{"formula": "PuSe", "sg": "Fm-3m", "xc": "r2SCAN", "volume [Å³ per atom]": 26.2, "experiment": "volume 24.05 Å³/atom (diffraction)"}
{"formula": "MgNiP2O7", "sg": "C2", "xc": "r2SCAN", "lattice constant a [Å]": 6.419, "lattice constant b [Å]": 8.242, "lattice constant c [Å]": 4.481}
{"formula": "TaNb3V2C3", "sg": "#156", "case": "neutral niobium-on-tantalum antisite, supercell of 36 atoms", "xc": "r2SCAN", "density of states within about 0.4 eV of the Fermi level [states/eV per atom]": 0.463}
{"formula": "CoNi2Sn4 (110) surface", "sg": "#12", "case": "11.3 Å thick film", "xc": "HSE06", "calculated band gap [eV]": 0.00}
{"formula": "CsK4H5 (100) surface", "sg": "#12", "case": "11.7 Å thick film", "xc": "WC", "ionization potential [eV]": 3.48}
{"formula": "Cu2GeSeTe2 (100) surface", "sg": "#44", "case": "8.5 Å thick film", "xc": "vdW-DF-C09", "remark": "doubtful", "density of states within about 0.2 eV of the Fermi level [states/eV per atom]": 0.395}
{"formula": "Tl2CSe2S", "sg": "Cc", "xc": "LAK", "remark": "doubtful: it includes the strain energy of another functional's geometry", "energy of formation [eV per atom]": -0.12}
{"formula": "Cs2SiH6", "sg": "#225", "xc": "SCAN", "hole mass (harmonic mean over directions) [m_e]": 2.010}
{"formula": "Y4ZnGa3", "sg": "#25", "case": "neutral zinc-site vacancy, supercell of 32 atoms", "xc": "PBEsol", "density of states within about 0.4 eV of the Fermi level [states/eV per atom]": 1.029}
{"formula": "Zr3Zn4Se", "sg": "#140", "xc": "LDA", "density of states within about 0.4 eV of the Fermi level [states/eV per atom]": 0.500}
{"formula": "TlCuHfS3", "sg": "Cmcm", "case": "N substituting for S (3-fold site), 1 in 18", "xc": "r2SCAN", "lattice constant a [Å]": 3.665, "lattice constant b [Å]": 14.29, "lattice constant c [Å]": 9.768, "mean distance from the doped site to its 3 nearest neighbours [Å]": 2.005, "change in volume per atom [%]": -0.716}
{"formula": "TiHg2Cd", "sg": "#123", "case": "neutral cadmium-site vacancy, supercell of 32 atoms", "xc": "r2SCAN", "density of states within about 0.4 eV of the Fermi level [states/eV per atom]": 0.598, "spin polarisation near the Fermi level [%]": 0.20, "net spin moment of the cell [μB]": 14.03, "largest spin moment on one atom [μB]": 1.516}